Computed values

ZnMnSiO₅ in P1̄, no. 2, neutral vacancy on the Si sublattice, 32-site supercell; DD-r2SCANH (remark: not the ground state; doubtful); computed maximum bandgap in the neighbourhood of the Fermi energy: 1.515 eV; computed occupied-unoccupied gap: 1.515 eV; net spin magnetic moment per cell: 8 Bohr magnetons; largest on-site spin moment: 2.561 Bohr magnetons
Li₃HTeO₄ in P2₁/m, no. 11; HSE06+D3(BJ); computed maximum bandgap in the neighbourhood of the Fermi energy: 5.023 eV; computed occupied-unoccupied gap: 5.023 eV
antiperovskite Sr₃NBi, As on the N site, 1 in every 7 substituted; evGW0@r2SCAN; computed maximum bandgap in the neighbourhood of the Fermi energy: 0.513 eV; computed occupied-unoccupied gap: 0.513 eV [lab value: Sr3NBi (Pm-3m): optical gap 0.89 eV (at an unstated temperature, by diffuse reflectance, on a powder)]
K₂MgC₂O₆ in R3̄m, no. 166; HSE; computed maximum bandgap in the neighbourhood of the Fermi energy: 6.181 eV; computed occupied-unoccupied gap: 6.181 eV
Al₄GeSiO₁₀ in Amm2, no. 38; r²SCAN; computed maximum bandgap in the neighbourhood of the Fermi energy: 5.253 eV; computed occupied-unoccupied gap: 5.253 eV
HgZn₅Te₆ in R3, no. 146, Ga on the Zn site (site 1 of 3), 1 in every 10 substituted; DFT-LDA; computed maximum bandgap in the neighbourhood of the Fermi energy: 0.327 eV; computed occupied-unoccupied gap: 0.000 eV
MgV₂O₆ in C2/m, no. 12, H on the O site (2-fold site), 1 in every 36 substituted; HSE (remark: doubtful: this method may have relaxed the cell to another structure than the given one); computed maximum bandgap in the neighbourhood of the Fermi energy: 2.502 eV; computed occupied-unoccupied gap: 2.502 eV
Cd₃PI₃ in Pm, no. 6, Hg on the Cd site (site 2 of 3), 1 in every 12 substituted; RS-DDH; computed maximum bandgap in the neighbourhood of the Fermi energy: 2.520 eV; computed occupied-unoccupied gap: 2.520 eV
V₂WMoTe₈ in P3m1, no. 156; r2SCAN0; computed maximum bandgap in the neighbourhood of the Fermi energy: 0.868 eV; computed occupied-unoccupied gap: 0.868 eV; largest on-site spin moment: 1.681 Bohr magnetons
Mo5Se8Te2, Sc substituting for Mo (site 4 of 5) in a sheet, 10% Sc; HSE; computed maximum bandgap in the neighbourhood of the Fermi energy: 1.154 eV; computed occupied-unoccupied gap: 0.000 eV
FrAgGeF₆ in P312, no. 149, neutral interstitial F, 27-site supercell; HSE; computed maximum bandgap in the neighbourhood of the Fermi energy: 3.685 eV; computed occupied-unoccupied gap: 1.553 eV; net spin magnetic moment per cell: 1 Bohr magnetons; largest on-site spin moment: 0.315 Bohr magnetons
MgCdZn₆O₈ in P3m1, no. 156, neutral vacancy on the O sublattice (site 4 of 4), 32-site supercell; r2SCAN0; computed maximum bandgap in the neighbourhood of the Fermi energy: 2.832 eV; computed occupied-unoccupied gap: 2.832 eV
SrSiO₃ in Pm3̄m, no. 221; rVV10; computed maximum bandgap in the neighbourhood of the Fermi energy: 3.075 eV; computed occupied-unoccupied gap: 3.075 eV
InGaZnO4 in R3m, neutral Zn interstitial, 28-atom cell; HSEsol; computed maximum bandgap in the neighbourhood of the Fermi energy: 2.093 eV; computed occupied-unoccupied gap: 0.198 eV [lab value: undoped InGaZnO4 (R-3m): band gap 3.5 eV (single crystal)]
BaSr2Sc2O6 in I4/mmm, Mg substituting for Sr, 1 in 6; HSE; computed maximum bandgap in the neighbourhood of the Fermi energy: 3.449 eV; computed occupied-unoccupied gap: 3.449 eV
Mg₃V₂O₈ in Cmce, no. 64, Pb on the Mg site (site 2 of 2), 1 in every 6 substituted; DD-RSH-CAM; computed maximum bandgap in the neighbourhood of the Fermi energy: 4.755 eV; computed occupied-unoccupied gap: 4.755 eV [lab value: undoped Mg3V2O8 (Cmce): optical gap 3.85 eV (fundamental absorption boundary, optical absorption)]